Simulation summary

La2YBiO4Te2 (Amm2) / HSE06 / calculated E_g: 1.75 eV
LaNiNb2O7Cl (P4/mmm) / AM05 / calculated E_g: 0.00 eV
hafnium titanium tin sulfide (Hf2Ti2SnS10) (C2/m), under biaxial strain of +0.8% in the (100) plane / HSE06+D3(BJ) / calculated E_g: 1.25 eV
Y4CNS2 (P2/m) / HSE03 / calculated E_g: 0.00 eV
calcium cadmium copper oxide (CaCdCu4O6) (P21/m) / r²SCAN / calculated E_g: 0.00 eV
Au2CdGeS4 (Pmn21), under biaxial strain of -1.6% in the (100) plane / HSE06 / calculated E_g: 2.02 eV
Ta8Co2AlGa intermetallic (P422) / r2SCAN+rVV10+SOC / calculated E_g: 0.00 eV
Lu3Rh2Pt intermetallic (P4/mmm) / r²SCAN / calculated E_g: 0.00 eV
Hf5MoNi4 (P4/mmm) / HSE06 / calculated E_g: 0.00 eV
scandium lead tantalum oxide (ScPb2TaO6) (P21/c), at p = 6 GPa / HSE06 / calculated E_g: 3.67 eV
Pb4SSeTe2 (P4/mmm) / r²SCAN / calculated E_g: 0.36 eV
thallium nickel aluminum fluoride (TlNiAlF6) (P312) / evGW@r2SCAN (remark: doubtful: the step to a band edge, which was taken from another method's bands, may not hold here) / calculated E_g: 9.27 eV
magnesium manganese oxide (Mg6MnO8) (Fm-3m), ε_[001] = -1%, uniaxial / LDA / calculated E_g: 1.97 eV
Ge3Bi2Te6 (R-3m) / r2SCAN+rVV10 / calculated E_g: 0.67 eV [measured: band gap = 0.24 eV (0 K, intrinsic conductivity against temperature)]
MnGa2PO8 (Cmmm) / PBEsol+SOC / calculated E_g: 0.00 eV
C7H5Sb (Pc) / HSE06+D3 / calculated E_g: 2.17 eV
Rb5RhTeO2 (P4/mmm) / DD-r2SCANH / calculated E_g: 3.43 eV
cinnabar (HgS) (P3221) / LDA / calculated E_g: 1.50 eV [measured: band gap = 2.0 eV (hexagonal, 300 K)]
CuAg2NbS3Te (Cm), ordered Cm structure with 67% unlike-atom pairs / HSE06 / calculated E_g: 2.24 eV
AlB4NAs4 (R3m), at p = 5 GPa / LDA / calculated E_g: 0.00 eV
Lu2S2Te (Immm), on the lattice of Y2S2Te / TPSSh / calculated E_g: 2.58 eV
ordered W0.5Mo0.5O3 (R3m) / HSE06 / calculated E_g: 3.34 eV
Cu6TaVTe8 (P-4m2), +3% biaxial strain in the (110) plane / PBEsol0 / calculated E_g: 2.07 eV
CN6O (Pnma), under biaxial strain of +0.75% in the (001) plane / r2SCAN0 / calculated E_g: 5.83 eV
Mn3Co2Pt3Ni4 (P2/m) / r²SCAN / calculated E_g: 0.00 eV
zirconium hafnium carbide (Zr4HfC4) (I4/m) / OFR2 / calculated E_g: 0.00 eV
Hf3Ti2Se7Te3 (P3m1) / r2SCAN+rVV10 / calculated E_g: 0.00 eV
Ga4Al2P3As3 (Pm), +3.6% axial strain along [100] at fixed cross-section / PBEsol+D3(BJ) / calculated E_g: 0.97 eV
C2H8IN (C2/m), at 4.5 GPa / DD-r2SCANH / calculated E_g: 7.04 eV
C5H3BrOS (P21/c) / DD-r2SCANH+SOC / calculated E_g: 4.97 eV
NaAs3O4Br2 (Amm2), on the lattice of NaSb3O4Br2 / HSE06 / calculated E_g: 1.54 eV
Li2HSbS4 (P1) / r2SCAN+D3(BJ) / calculated E_g: 2.38 eV